At the DFT (PBE) level, CrCl3 (C2/m) shows a cell length c of 6.986 Å and a crystallographic angle β of 105.08 deg. When it is measured, a = 5.967, b = 10.332, c = 6.131 Å (single crystal, 293 K, single-crystal X-ray diffraction, on the paper's own axes). At the DFT (r2SCAN) level, 1T-ZrS2 shows a cell length c of 6.100 Å. In the lab, ZrS2 (P-3m1) shows a = 3.661, c = 5.815 Å. According to DFT (r2SCAN), SrO2 (I4/mmm, No. 139) has a cell length c of 6.679 Å. In the lab, SrO2 (I4/mmm) shows c = 6.59 Å (CaC2 type). According to DFT (PBEsol), Tl6SI4 (P4/mnc, No. 128) has a cell length c of 9.564 Å. Experimentally, it has a = 9.176, c = 9.588 Å (293 K, diffraction). At the DFT (r2SCAN) level, Zr2InC MAX phase (P63/mmc) shows a cell length c of 15.037 Å. As measured, it has c = 14.9 Å (Cr2AlC type). According to DFT (r2SCAN), hcp Y (P63/mmc, No. 194) has a cell length c of 5.885 Å. As measured, it has a = 3.64, c = 5.76 Å (A3). According to DFT (PBEsol), Tl6SeI4 (P4/mnc, No. 128) has a cell length c of 9.619 Å. Experimentally, Tl6SeI4 (P4/mnc) has a = 9.18, c = 9.68 Å. At the DFT (PBEsol) level, ErAu2 (I4/mmm, No. 139) shows a cell length c of 8.867 Å. In experiments on ErAu2 (I4/mmm), a = 3.665, c = 8.932 Å (CaC2 type). At the DFT (PBE) level, Li2SO4·H2O (P21, No. 4) shows a cell length c of 8.288 Å and a crystallographic angle β of 107.18 deg. In experiments on it, a = 5.448, b = 4.834, c = 8.141 Å (single crystal, 90 K, single-crystal X-ray diffraction, on the paper's own axes). At the DFT (r2SCAN) level, Sr2CdGe2OS6 (P-421m, No. 113) shows a cell length c of 6.242 Å. In the lab, Sr2CdGe2OS6 (P-421m) shows c = 6.208 Å (single crystal, 296 K, single-crystal X-ray diffraction). According to DFT (r2SCAN), Mo5Ge3 (P63/mcm) has a cell length c of 5.114 Å.